Calculated properties

Ga5BP6 (space group Cm, monoclinic) was studied in PBEsol, where its atomic volume equals 18.4 Å³ per atom.

Within GW (G0W0 from PBE), ZrHf2SSe5 (space group P3m1, trigonal) is found to have a calculated bandgap of 1.05 eV.

Within r2SCAN+rVV10, Sn2S3Se (space group Pm) (+3% biaxial strain in the (100) plane) is found to have an atomic volume of 24.6 Å³ per atom.

Within SCAN, SnSi6Ge7 (space group R3, rhombohedral) (-0.8% biaxial strain in the (0001) plane) is found to have a calculated min. direct gap of 1.642 eV.

Within PBEsol, Ge2BiSb3Se8 (space group C222, orthorhombic) is found to have a calculated density of 6.223 g/cm³, an average distance from each atom to its closest neighbor of 2.781 angstrom, a lattice parameter a of 8.023 angstrom, a unit cell dimension b of 11.21 angstrom, a c-axis lattice parameter of 8.018 angstrom and an average distance from the Se site to its first coordination shell of 2.830 angstrom.

A sheet of GaSe (on the lattice of GaTe) was studied in PBE, where its EA equals 4.60 eV.

Within PBE+D3(BJ), 2H-tungsten(IV) selenide (+1% uniaxial strain along [11-20]) (remark: without LO-TO splitting) is found to have a maximum zone-center phonon frequency (no LO-TO splitting) of 304 1/cm. When unstrained WSe2 (P63/mmc) is measured, the highest zone-centre phonon is 310 cm⁻¹ (resonant Raman scattering).

wurtzite cadmium monosulfide (+1% biaxial strain in the (0001) plane) was studied in PBE, where its strain energy equals 1.427 meV/atom and its average in-plane normal stress (+ tensile, − compressive) equals 0.904 GPa.

Within r2SCAN, PdNi3Si2 (space group P-3m1, trigonal) is found to have a density of states within about 0.2 eV of the Fermi energy of 0.525 states/eV per atom.

Within PBE, LiNi6Al6 (space group P6/mmm, hexagonal) is found to have a total magnetic moment per atom of 0.00 Bohr magnetons per atom.

Within GW (G0W0 from PBE), GeSi2 (space group P3m1) is found to have a calculated min. direct gap of 1.737 eV.

TaVO5 (space group P21/m) (+2.4% biaxial strain in the (001) plane) was studied in r2SCAN, where its hole effective mass (harmonic mean over directions) equals 2.312 m0.

Within PBE, Zr3NbC4 (space group R-3m) (+2.4% uniaxial strain along [1-100], other dimensions held) is found to have a density of states within about 0.2 eV of the Fermi energy of 0.275 states/eV per atom, a strain energy of 9.876 meV/atom and a longitudinal stress in uniaxial tension (+) or compression (−) of 10.48 GPa.

Within LAK, Ta3Si (space group Pm-3n, cubic) (on the lattice of V3Si) is found to have a density of states within about 0.2 eV of the Fermi energy of 0.648 states/eV per atom.

Within SevenNet-l3i5+D3(BJ) (machine-learned potential), AlNO4 (space group P3221) is found to have a c44 of 46.17 GPa, a Poisson's ratio (Hill) of 0.287, a longitudinal wave speed cL in a polycrystal of 6.633 km s⁻¹, a transverse acoustic velocity vT in polycrystalline form of 3.627 km s⁻¹ and a Debye temperature derived from elastic moduli of 551.2 K.

TaNbC2 (space group P4/mmm) (+0.75% uniaxial strain along [110]) was studied in WC, where its lowest Γ-point phonon frequency excluding acoustic modes (imaginary reported as negative) equals 175.5 1/cm.

In6Sb5Bi (space group P-4m2, tetragonal) was studied in HSE06, where its calculated bandgap equals 0.00 eV.

Within revPBE, SiZrO4 (space group P2_1/c, monoclinic) (at 3 GPa) (remark: doubtful: it includes the strain energy of another functional's geometry) is found to have a relative enthalpy ΔH vs. the P-4m2 polymorph of -338.9 meV/atom.

Within PBEsol, HfSi5C4Ge2 (space group Pmm2, orthorhombic) (remark: doubtful: it includes the strain energy of another functional's geometry) is found to have a formation energy from the elements of 0.14 eV/atom.

NaIO2H2 (space group Cmcm, orthorhombic) was studied in SevenNet-0 (machine-learned potential) (remark: doubtful: it relaxed to a cell whose proportions differ from the given one's by over 8%), where its formation energy from the elements equals -0.24 eV/atom.

HgGeO3 (space group R32, rhombohedral) (at 3 GPa) was studied in r2SCAN (remark: doubtful), where its density of states within about 0.2 eV of the Fermi energy equals 0.013 states/eV per atom.

GeBi4Te7 (space group P-3m1) (-1% uniaxial strain along [0001]) was studied in HSE06, where its calculated bandgap equals 0.67 eV. Experimentally, unstrained GeBi4Te7 (P-3m1) has a band gap of 0.21 eV (electrical resistivity).

Within r2SCAN, β-NiZn (space group Pm-3m, cubic) (-1.2% uniaxial strain along [001]) (remark: doubtful) is found to have a strain energy of 0.148 meV/atom.

Within GFN1-xTB (tight binding), a two-dimensional structure of Mo2SeS3 (+0.8% biaxial strain in its plane) (remark: without LO-TO splitting) is found to have a maximum zone-center phonon frequency (no LO-TO splitting) of 390 1/cm.